Simulation summary

Calculations on Co4CuGa11 (space group P2/m) with r2SCAN meta-GGA yield a magnetization of 0.080 T and a spin polarization at the Fermi level of -28 %.

Calculations on Sn2CuLa3 (space group Pnma) with r2SCAN meta-GGA yield a magnetization of 0.12 T and a spin polarization at the Fermi level of 67 %.

With r2SCAN meta-GGA, we obtain for MnCu3Se2S2 (space group C2) a magnetization of 0.15 T and a spin polarization at the Fermi level of 76 %.

Calculations on Np2La2O7 (space group Fd-3m) with r2SCAN meta-GGA yield a magnetization of 0.40 T.

Calculations on Mn3NiAl4 (space group P4/mmm) with r2SCAN meta-GGA yield a magnetization of 0.33 T and a spin polarization at the Fermi level of -1 %.

With r²SCAN+U, we obtain for Hg3CuRb4F12 (space group I4/mmm) a magnetization of 0.033 T.

With r2SCAN meta-GGA, we obtain for Rb6AgF12 (space group R-3) a magnetization of 0.028 T.

With r2SCAN meta-GGA, we obtain for CdPdGd (space group P-62m) a magnetization of 1.33 T and a spin polarization at the Fermi level of 18 %. As measured, it has a net moment of 2.43 μB/atom (give or take 0.1, in a field of 5 T, at 4.2 K, by magnetisation measurements).